Calculations on a H substitutional on O (H_O) in Ni2O4Si spinel (H doping level: 12.5%) with DFT (r2SCAN) yield a computed highest occupied to lowest unoccupied eigenvalue gap of 1.105 eV.
With HISS, we obtain for the (101) surface of IrAuSn4 (P4/mmm) (3.8 Å film) a computed bandgap energy of 0.0 eV.
With DFT (r2SCAN), we obtain for a Si substitutional on As (Si_As) in AsNiPt5 (Pmmm) (1 in every 4 substituted) (remark: doubtful: the cells may be in different spin or electronic states, so their differences needn't come from the stated change) an electronic DOS in a window of about ±0.4 eV centered on the Fermi energy of 0.650 states/eV per atom and a maximum site-projected spin moment of 1.362 μB.
With r²SCAN+rVV10, we obtain for the neutral Te vacancy (Vac_Te) (site 3 of 4) in Mo3Te8V (Pmm2) (cell size N_atoms = 24) (remark: doubtful) an average outward breathing displacement of the defect's nearest neighbours of 0.502 Å and a maximum host-atom displacement of 1.708 Å.
Calculations on a neutral native Yb interstitial (Yb_i) in Au3Yb7 (P63mc) (cell size N_atoms = 40) with DFT (r2SCAN) yield a maximum host-atom displacement of 0.662 Å.
With hybrid DFT (HSE06), we obtain for the (1 1 0) AuCuPt4 surface (P4/mmm) (d_slab = 9.8 Å) (remark: doubtful: it includes the strain energy of another functional's geometry) a specific surface energy of 1.8 J/m2.
With TM, we obtain for LaMnP2Ru (I-4m2) an electronic DOS in a window of about ±0.4 eV centered on the Fermi energy of 0.713 states/eV per atom.
With MACE-MPA-0 (machine-learned potential), we obtain for Al5TaTi4 (P4/mmm) a volume per atom of 16 A^3/atom.
With r²SCAN+SOC, we obtain for an Y substitutional on Au (Y_Au) in L12 Au3Cu (1 in every 24 substituted) an electronic DOS in a window of about ±0.4 eV centered on the Fermi energy of 0.320 states/eV per atom.
Calculations on a neutral native Fe interstitial (Fe_i) in BaFeO8S2 (P-3) (cell size N_atoms = 36) with PBEsol+DMFT yield a largest local d moment surviving at long times in the paramagnet of 3.877 μB and a largest instantaneous d-shell magnetic moment of 3.894 μB.
Calculations on the (0 0 1) Ag3Pt2 surface (P42/m) (d_slab = 8.0 Å) with hybrid DFT (HSE06) (remark: doubtful: it includes the strain energy of another functional's geometry) yield a specific surface energy of 1.3 J/m2.
Calculations on the (110) surface of MoCu (P4/mmm) (5.4 Å film) with MS1 yield a workfunction of 4.1 eV.
Calculations on an Y substitutional on Mg (Y_Mg) in wurtzite MgTe (1 in every 24 substituted) with r²SCAN+D3(BJ) yield a ΔE_sub of 0.8 eV.
Calculations on the (1 1 0) AuNb8 surface (I4/mmm) (d_slab = 13.7 Å) with r²SCAN+SOC yield a workfunction of 4.5 eV.
Calculations on a freestanding sheet of Cl6Na2Pd (R-3) (2-layer slab) with HSE06+D3 yield an electron affinity of 5.7 eV.
With MS-B86bl, we obtain for a Ni substitutional on Ge (Ni_Ge) in Cu2Sb-type AlGeMn (P4/nmm) (Ni doping level: 12.5%) an electronic DOS in a window of about ±0.4 eV centered on the Fermi energy of 0.333 states/eV per atom, a spin polarization P close to the Fermi level of -9.66 %, a total magnetization of the cell of 16.13 μB and a maximum site-projected spin moment of 2.149 μB.
With LDA (VWN), we obtain for AgPt5Rh3 (Fmm2) (remark: doubtful: it includes the strain energy of another functional's geometry) a ΔE_mix vs. I4/mmm Rh4Pt5 and I4/mmm Ag4Pt5 of 57.31 meV/atom.
Calculations on the (1 1 0) zircon-type O4ScV surface (d_slab = 9.6 Å) with r²SCAN+D3(BJ)-ATM yield an electron affinity of 5.1 eV.
With HISS, we obtain for a neutral Cu interstitial in BaOsBiO6 (P312) (27-atom cell) a total magnetization of the cell of 4 μB and a maximum site-projected spin moment of 0.974 μB.
With hybrid DFT (HSE06), we obtain for a thin film exposing the (010) face of CoGa2Mg (thickness ≈ 7 Å, indices referred to the ordered cell, Sn substituted for the outermost Ga) a computed bandgap energy of 0.0 eV.
Calculations on a Bi substitutional on Mo (Bi_Mo) in CrMoN5W3 (P3m1) (1 in every 4 substituted) with DFT (PBEsol) yield a ΔE_sub of 4.6 eV.
Calculations on the neutral Zn vacancy (V_Zn) (site 1 of 5) in Mg3S7SeZn5 (P3m1) (cell size N_atoms = 48) with DFT (r2SCAN) yield an average outward breathing displacement of the defect's nearest neighbours of 0.043 Å and a maximum host-atom displacement of 0.089 Å.
With M11, we obtain for Cu2GaInTe4 (I-42m) a computed widest band gap in the vicinity of the Fermi level of 4.764 eV and a computed highest occupied to lowest unoccupied eigenvalue gap of 4.764 eV. Experiment gives Cu2GaInTe4 (alloy, I-42d) a band gap of 1.27 eV (film, optical absorption).
Calculations on a Si substitutional on O (Si_O) (4-fold site) in M'-type GdO4Ta (1 in every 16 substituted) with hybrid DFT (HSE06) (remark: doubtful) yield a computed widest band gap in the vicinity of the Fermi level of 1.696 eV.
With DFT (PBEsol), we obtain for the (11-20) Ag5Cu surface (P-3m1) (d_slab = 8.5 Å) (remark: doubtful) an electronic DOS in a window of about ±0.2 eV centered on the Fermi energy of 0.218 states/eV per atom.
With r²SCAN+D3(BJ)+SOC, we obtain for the (1 1 0) AlAuCaSr surface (Amm2) (d_slab = 9.4 Å) a workfunction of 3.0 eV.
Calculations on the (1 0 0) stannite CuInS4Zn2 surface (d_slab = 8.1 Å) with hybrid DFT (HSE06) yield a computed bandgap energy of 2.4 eV.
With MS-PBEl, we obtain for ReS3SeW (Cm) a computed bandgap energy of 0.0 eV.
With r²SCAN+D3(BJ), we obtain for the neutral vanadium vacancy (Vac_V) (site 1 of 2) in C4Nb5TaV2 (Pm) (cell size N_atoms = 24) an electronic DOS in a window of about ±0.4 eV centered on the Fermi energy of 0.493 states/eV per atom.
Calculations on Mo2Ta5 (C2/m) with PET-OMat-S (machine-learned potential) yield a bulk elastic modulus of 204 GPa.
Calculations on In12ScSr3 (P4/mmm) with DFT (r2SCAN) yield an electronic DOS in a window of about ±0.4 eV centered on the Fermi energy of 0.488 states/eV per atom.
With DFT (r2SCAN), we obtain for a Bi substitutional on Y (Bi_Y) in B4Y (P4/mbm) (1 in every 8 substituted) (remark: doubtful: it includes the strain energy of another functional's geometry) a ΔE_sub of 5.8 eV.